Calculated properties

## Ag2HgGeTeS3 (Cm)
r2SCANh results
calculated minimum direct band gap: 0.89 eV
calculated Eg (with SOC): 0.80 eV
mass density: 5.94 g/cm³
energy relative to the most stable decomposition products: 39 meV per atom

## CdBeSe2 (I-42d)
hybrid DFT (HSE06) results
calculated minimum direct band gap: 2.81 eV

## orthorhombic TaSbO4 (Pnna)
r2SCANh results
calculated minimum direct band gap: 4.14 eV
calculated Eg (with SOC): 4.05 eV
mass density: 7.47 g/cm³
energy relative to the most stable decomposition products: -31 meV per atom
experiment: TaSbO4 (phase not stated): band gap 3.7 eV (powder); TaSbO4 (stibiotantalite, Pna21): density 7.46 g/cm³; TaSbO4 (Pna21): band gap 3.7 eV (powder, diffuse reflectance)

## chalcopyrite LiGaTe2 (I-42d)
hybrid DFT (HSE06) results
calculated minimum direct band gap: 2.62 eV
experiment: band gap 2.41 eV (chalcopyrite, single crystal, 298 K)